Computed values

Experiment gives unstrained SiC (cubic, F-43m) a smallest direct gap of 6.0 eV (300 K). GFN1-xTB (tight binding) predicts that 33R-SiC (R3m) (+3% uniaxial strain along [11-20], other dimensions held) has a calculated min. direct gap of 3.019 eV.
PW91 gives hafnium cobalt silicide (HfCoSi4) (Amm2) (with the lattice vectors of HfTiSi4) a calculated electronic band gap of 0.0 eV.
MACE-MPA-0 (machine-learned potential) gives B6N5P (Cm) an E_f of -0.7 eV per atom.
GGA-PBE gives cubic BaTiO3 (Pm-3m) (+3.6% shear strain between [001] and [110]) a directionally averaged hole effective mass (harmonic mean) of 1.265 m0, an E_strain of 6.380 meV per atom and a tangential stress of 4.370 GPa.
As measured, unstrained WCl6 (R-3) has a volume of 25.50 Å³/atom (diffraction). rev-vdW-DF2 predicts that WCl6 (Im-3m) (+1% biaxial strain in the (001) plane) has a V/N of 35 A^3/atom.
DFT-LDA predicts that an isolated sheet of hafnium zirconium tin sulfide (HfZrSn2S8) has a CBM depth below vacuum of 6.5 eV.
GGA-PBEsol gives the Pt-Fe-Ni compound PtFeNi2 (Pmmm) (with the lattice vectors of MnFeNi2) a D(E) averaged from about 0.4 eV below to about 0.4 eV above EF of 1.407 states/eV per atom and a maximum local spin moment of 2.352 μB.
GGA-PBEsol predicts that the W-Ag compound W4Ag (I4/mmm) (remark: doubtful: it includes the strain energy of another functional's geometry) has an E_f of 0.5 eV per atom.
GGA-PBEsol predicts that rock-salt ScN (Fm-3m) (+3% (001) biaxial strain) has a D(E) averaged from about 0.2 eV below to about 0.2 eV above EF of 0.027 states/eV per atom, an E_strain of 26.30 meV per atom and an average in-plane normal stress (+ tensile, − compressive) of 11.89 GPa.
SevenNet-l3i5 (machine-learned potential) predicts that LiZnB2 (P-6m2) (at 6 GPa) has a V/N of 10 A^3/atom.
HSEsol gives lithium bismuth oxide (LiBiO2) (P4mm) a calculated electronic band gap of 2.2 eV.
GGA-PBE gives an isolated sheet of CaH2O2 (+3% in-plane biaxial strain) an E_strain of 6.651 meV per atom and an average in-plane stress (tensile positive) of 1.676 N/m.
r²SCAN predicts that RuIrO4 (Cmmm) (-2.4% biaxial strain in the (010) plane) has a strain perpendicular to the (010) plane of 1.275 %.
Experimentally, Mo (Im-3m) has a volume of 15.58 Å³/atom (diffraction). rSCAN predicts that Mo (Im-3m) has a V/N of 16 A^3/atom.
GLLB-SC predicts that an isolated sheet of ordered W0.5Mo0.5Se2 (+3% in-plane biaxial strain) (remark: doubtful) has a directionally averaged hole effective mass (harmonic mean) of 1.934 m0.
HSE gives ZnGaS2Cl (P2/m) a calculated electronic band gap of 1.8 eV.
r²SCAN predicts that TiHf2CN2 (Imm2) (with the lattice vectors of Hf2ZrCN2) has an average nearest-neighbor distance of 2.256 Å and an average distance from the Ti site to its 6 nearest neighbors of 2.288 Å.
GGA-PBE gives GaAlPBi (Ima2) an energy relative to the Pmm2 ordering of 11.01 meV per atom.
HSE06+D3(BJ) predicts that GaAl3S6 (R3) (+0.8% biaxial strain in the (0001) plane) has a calculated min. direct gap of 3.063 eV.
PET-MAD-S 1.6 (machine-learned potential) gives strontium hafnium ruthenium silicide (SrHfRu4Si4) (C2/m) (+1.6% biaxial (010) strain at constant perpendicular cell length) an E_strain of 8.401 meV per atom and an average in-plane normal stress (+ tensile, − compressive) of 4.969 GPa.
GGA-PBEsol predicts that lithium indium oxide (LiInO2) (R-3m) (remark: without LO-TO splitting) has a maximum zone-center phonon frequency (no LO-TO splitting) of 812 1/cm.
PET-OMat-S (machine-learned potential) gives the Ni-In compound Ni4In (P-6m2) an E_f of 0.3 eV per atom.
r²SCAN gives ordered Zr0.25Ti0.75O2 (C222) (uniaxial strain ∥ [001]: +2%) a calculated electronic band gap of 2.5 eV.
PET-OMAD-S (machine-learned potential) gives SiO2 (P6222) (+2% biaxial strain in the (0001) plane, other dimensions held) an E_strain of 9.268 meV per atom and an average in-plane normal stress (+ tensile, − compressive) of 5.237 GPa.
GGA-PBE predicts that a sheet of HfZrSe4 (+3% uniaxial strain along a shortest lattice vector, other dimensions held) has an IP of 5.6 eV.
r²SCAN predicts that the Mn-Fe-Pt-Ni compound MnFe2Pt4Ni5 (Pmm2) has a net spin moment of 1.3 μB/atom.
PET-OMat-S+D3(BJ) (machine-learned potential) gives Tl8C4Te2SeS (R3m) (+1% biaxial strain in the (11-20) plane) a V/N of 25 A^3/atom.
HSE gives ordered Mg0.6Zn0.4O (R-3m) (at 2 GPa) a calculated electronic band gap of 4.1 eV.
When unstrained InS (orthorhombic, Pnnm) is measured, the band gap is 1.9 eV. GW (G0W0 from PBE) gives indium sulfide (InS) (C2/m) (+2% (010) biaxial strain) a calculated electronic band gap of 1.2 eV.
GGA-PBE predicts that Ba (Fm-3m) has a D(E) averaged from about 0.4 eV below to about 0.4 eV above EF of 1.719 states/eV per atom, a ħω_p (directional average) of 2.876 eV and a ρ0λ averaged over transport directions of 20.46 10⁻¹⁶ Ω m².
PET-OMAD-S (machine-learned potential) predicts that Ag3Cl2Br (I4/mmm) has a GH of 8.48 GPa, a Hill-averaged Young's modulus of 24.18 GPa, a C11 of 64.17 GPa, a C12 of 53.09 GPa, a C13 of 42.93 GPa and a C33 of 79.76 GPa.
GFN1-xTB (tight binding) predicts that Pt3S2Se4 (Cm) (uniaxial strain ∥ [001]: -1%) (remark: doubtful: it relaxed to a cell whose proportions differ from the given one's by over 8%) has a V/N of 19 A^3/atom.